We ran MACE-MPA-0 (machine-learned potential) on ordered SrZr0.5Ti0.5O3 in Amm2 (Amm2 symmetry before relaxation) and found that its average volume per atom is 13.8 Å3/atom.
When ordered ZrTa0.5Nb0.5N2 in P-6m2 is calculated with DFT (PBEsol), the B0 is 304 GPa.
When ordered In0.5Al0.5N in P3m1 (biaxially strained by -2% in the (11-20) plane) is calculated with DFT (PBE), the average volume per atom is 13.1 Å3/atom.
Measurements on unstrained SnS2 (P-3m1) find a smallest direct gap of 2.88 eV (optical measurement). We ran GW (G0W0@PBE) on 2H-SnS2 in P-3m1 (-0.8% biaxial strain in the (0001) plane) and found that its theoretical minimum direct band gap is 2.678 eV.
When ordered AlAs0.5Sb0.5 in R3m is calculated with GW (G0W0@PBE), the theoretical Eg is 1.32 eV.
We ran DFT (PBEsol) on Al2GeSiO7 in Cm (biaxially strained by -2.25% in the (001) plane) and found that its d_max from Si to its first coordination shell is 1.689 Å and its out-of-plane strain normal to (001) is 1.794 %.
When ZrSiC2 in Cm (at 6 GPa) is calculated with DFT-LDA (remark: doubtful: the gap is so narrow that the bands may be inverted), the harmonic mean of the directional hole effective masses is 1.570 m0.
When a free-standing 2D crystal of molybdenum disulfide is calculated with DFT (PBEsol), the mean in-plane stiffness (2D Young's modulus) is 134.5 N/m.
As measured, unstrained Y2Mn2O7 (Fd-3m) has a saturation moment per atom of 0.4818 μB (powder, 5 K, magnetization versus field). When Y2Mn2O7 in Fd-3m (-1.5% biaxial strain in the (001) plane) is calculated with SCAN, the magnetization M is 0.55 μ_B/atom.
Experiment gives unstrained CuSbSe2 (Pnma) a band gap of 1.09 eV (approximate value). We ran GLLB-SC on chalcostibite-type copper antimony diselenide (biaxially strained by -3% in the (010) plane) and found that its theoretical Eg is 1.18 eV.
When ordered InSe0.75S0.25 in Cm (biaxially strained by +1.5% in the (100) plane) is calculated with PBE+D3(BJ), the d_max from Se to its first coordination shell is 2.682 Å and the out-of-plane strain normal to (100) is -1.231 %.
We ran DFT (PBE) on cubic SrVO3 (without spin polarization) and found that its DOS within ~0.4 eV of EF is 0.340 states/eV per atom.
We ran DFT (PBEsol) on barium indium niobate in P4/mmm (biaxially strained by +3% in the (001) plane, cell otherwise fixed) and found that its strain energy is 27.92 meV/atom and its mean in-plane normal stress in the tension-positive convention is 9.652 GPa.
We ran DFT (PBEsol) on BaZrO2F2 in R3m (remark: doubtful: it includes the strain energy of another functional's geometry) and found that its formation enthalpy is -3.45 eV per atom.
When HfZr2VN4 in Pmm2 (alternating spin-up and spin-down (100) planes) is calculated with DFT (PBE), the unit cell dimension a is 3.182 Å, the unit-cell parameter b is 4.523 Å, the unit cell dimension c is 6.325 Å, the crystal density is 8.535 g/cm³ and the average nearest-neighbor distance is 2.213 Å.
When normal spinel magnesium orthotitanate in Fd-3m is calculated with PBEsol+D3(BJ), the average volume per atom is 10.3 Å3/atom.
When ordered Zr0.25Ti0.75O2 in C222 (biaxially strained by +1.5% in the (010) plane) is calculated with DFT (PBE), the unit cell dimension a is 5.525 Å, the unit-cell parameter b is 9.827 Å, the unit cell dimension c is 5.533 Å, the crystal density is 4.011 g/cm³, the average nearest-neighbor distance is 1.975 Å and the shortest Zr–neighbor distance in the first coordination shell is 2.080 Å.
We ran PET-OMat-S (machine-learned potential) on TiVMnCu in P4mm (remark: without LO-TO splitting) and found that its highest-frequency Γ mode without LO–TO splitting is 316 1/cm.
We ran PET-OMat-S (machine-learned potential) on Fe2MnNi2 in I4mm (remark: without LO-TO splitting) and found that its highest-frequency Γ mode without LO–TO splitting is 269 1/cm.
We ran PET-OMat-S (machine-learned potential) on LaCeH6 in R-3m and found that its B0 is 71 GPa.
When Pd3NiGe4 in Pm (at 5 GPa) is calculated with PET-OMat-S (machine-learned potential), the average volume per atom is 15.3 Å3/atom.
When Zr3Si3N8 in R3 is calculated with revPBE (remark: doubtful: it includes the strain energy of another functional's geometry), the formation enthalpy is -1.10 eV per atom.
When Ti2S3O in Amm2 (-0.8% uniaxial strain along [010]) is calculated with PET-OMat-S (machine-learned potential), the strain energy is 0.625 meV/atom and the axial stress under uniaxial loading (tensile positive) is -1.524 GPa.
We ran PW91 on WTaS4 in P-3m1 (remark: doubtful: it includes the strain energy of another functional's geometry) and found that its formation enthalpy is -0.94 eV per atom.
When PbSiGe2 in P-4m2 (cell parameters taken from SnSiGe2) is calculated with DFT (PBEsol), the DOS within ~0.2 eV of EF is 0.080 states/eV per atom.
When CuCo2Ni in P-6m2 is calculated with DFT (PBEsol), the magnetization M is 0.98 μ_B/atom.
As measured, Na3Sb (hexagonal, P63/mmc) has a band gap of 1.1 eV (n-type photocathode). When hexagonal sodium antimonide (biaxially strained by +1.5% in the (0001) plane) is calculated with PBE+D3(BJ), the theoretical minimum direct band gap is 0.520 eV.
We ran DFT (PBEsol) on SnSi6Ge7 in R3 (biaxially strained by +0.8% in the (0001) plane) and found that its out-of-plane strain normal to (0001) is -0.329 %.
Experiment gives unstrained CdSe (P63mc) a volume of 28.05 Å³/atom (diffraction). We ran Stillinger-Weber (force field) on wurtzite cadmium selenide in P63mc (ε_[0001] = +1%, uniaxial) and found that its average volume per atom is 27.8 Å3/atom.
We ran DFT (PBEsol) on Ga2AlBN4 in Pm (biaxially strained by -3% in the (001) plane) and found that its unit cell dimension a is 4.143 Å, its unit-cell parameter b is 2.901 Å, its unit cell dimension c is 6.123 Å, its crystal density is 5.263 g/cm³, its average nearest-neighbor distance is 1.731 Å and its shortest N–neighbor distance in the first coordination shell is 1.569 Å.
As measured, ZrSiS (tetragonal PbFCl-type, P4/nmm) at ambient pressure has a highest zone-centre phonon of 347 cm⁻¹ (single crystal, 300 K, Raman spectroscopy). We ran CHGNet 0.3.0 (machine-learned potential) on ZrSiS in P4/nmm (at 6 GPa) (remark: without LO-TO splitting) and found that its highest-frequency Γ mode without LO–TO splitting is 375 1/cm.
We ran HSE06 hybrid DFT on Co2CO in P-6m2 and found that its theoretical Eg is 0.00 eV.